DFT results

TaNbN2 (space group P-3m1) | HSE06 | theoretical band gap 0.00 eV
C2H7N3O2 (space group P-1), -2.4% biaxial strain in the (010) plane | HSE06+D3 | theoretical band gap 5.10 eV
InAl5P2As4 (space group P3m1), at 0.5 GPa | DD-RSH-CAM | theoretical band gap 1.38 eV
ZrNb2SiC4 (space group P3m1) | r2SCAN | theoretical band gap 0.00 eV
RaAg2SiS4 (space group I222), +1.2% shear strain between [010] and [001] | HSE06 | theoretical band gap 2.05 eV
ordered Hf0.75Zr0.25PdGe (space group Pm) | OFR2 | theoretical band gap 0.00 eV
CaPtSi3 (calcium platinum silicide) (space group Cmmm) | HSE06 | theoretical band gap 0.00 eV; vs observed: CaPtSi3 (BaNiSn3 type): band gap = 0 eV (a metal, no gap)
Ge4SeTe3 (space group Pm), +0.8% uniaxial strain along [100] | GW (G0W0 from HSE06) | theoretical band gap 0.26 eV
NaLaZr2O6 (space group P4/mmm), on the lattice of NaLaTi2O6 | PBEsol | theoretical band gap 3.19 eV
ZrSeTe (space group I212121) | PBEsol | theoretical band gap 0.81 eV
Zr6MnSn2 (space group P-62m), at 6 GPa | PBEsol+DMFT | theoretical band gap 0.00 eV
PtGe4S3Te2 (space group I4mm) | HSE06 | theoretical band gap 0.00 eV
AuCuBr6 (gold copper bromide) (space group R-3) | LDA | theoretical band gap 0.00 eV
ramsdellite-type TiO2, +2.4% uniaxial strain along [001] | r2SCAN+D3(BJ) | theoretical band gap 3.01 eV; vs observed: unstrained TiO2 (anatase, I41/amd): band gap = 3.2 eV (bulk value)
orthorhombic CaZrO3 (space group Pnma), +0.8% uniaxial strain along [010] | r2SCAN | theoretical band gap 4.57 eV
SbGa3N4 (space group Cm) | HSE06 | theoretical band gap 2.13 eV
Zr2MoSn2Se10 (zirconium molybdenum tin selenide) (space group P3m1) | HSE06 | theoretical band gap 0.00 eV
ordered NaMgAs0.5P0.5 (space group P-4m2), on the lattice of Na2Cd2AsP | HSEsol | theoretical band gap 1.80 eV
C14H8N2 (space group P21) | HSE06+D3(BJ) (remark: doubtful: this method may have relaxed the cell to another structure than the given one) | theoretical band gap 3.45 eV
Pd-Au-Ag compound PdAu4Ag3 (space group I4/mmm), +1.2% biaxial strain in the (001) plane | HSE06 | theoretical band gap 0.00 eV
Hf4SnS9Se (space group P3m1), at 6 GPa | MS2 | theoretical band gap 0.46 eV
MgSc2GeN4 (space group I-42m), -1.5% uniaxial strain along [100] | MN12-L | theoretical band gap 3.23 eV
SiS (space group C2/m) | HSE06 | theoretical band gap 0.89 eV
ordered Mg0.25Zn0.5Hg0.25Se (space group Ama2) | HSE03 | theoretical band gap 1.61 eV
ordered Hg0.75Mg0.25S0.25Te0.75 (space group R3m) | PBE0-1/3 | theoretical band gap 1.20 eV
K2AgCl (space group Cmcm), +6.75% shear strain between [001] and [100] | PBEsol | theoretical band gap 0.00 eV
ordered Ba0.5Sr0.5Fe2O4 (space group P-31m) | HSE06 (remark: not the ground state) | theoretical band gap 2.88 eV
Li2ZrF6 (lithium zirconium fluoride) (space group P-31m) | evGW0@r2SCAN | theoretical band gap 11.79 eV
C20H16 (space group P-1), at 4.5 GPa | HSE06+D3 | theoretical band gap 3.56 eV
Hf3Ge2 (hafnium germanide) (space group P4/mbm) | HSE03 | theoretical band gap 0.00 eV; vs observed: band gap = 0 eV (metallic, no gap)
Sc6In2CN (space group P4/mmm), +0.75% shear strain between [110] and [001] | optPBE-vdW | theoretical band gap 0.00 eV
Sn2BiSbS5 (space group Cmc21), on the lattice of Sn2BiSbSe5 | r2SCAN0 | theoretical band gap 1.56 eV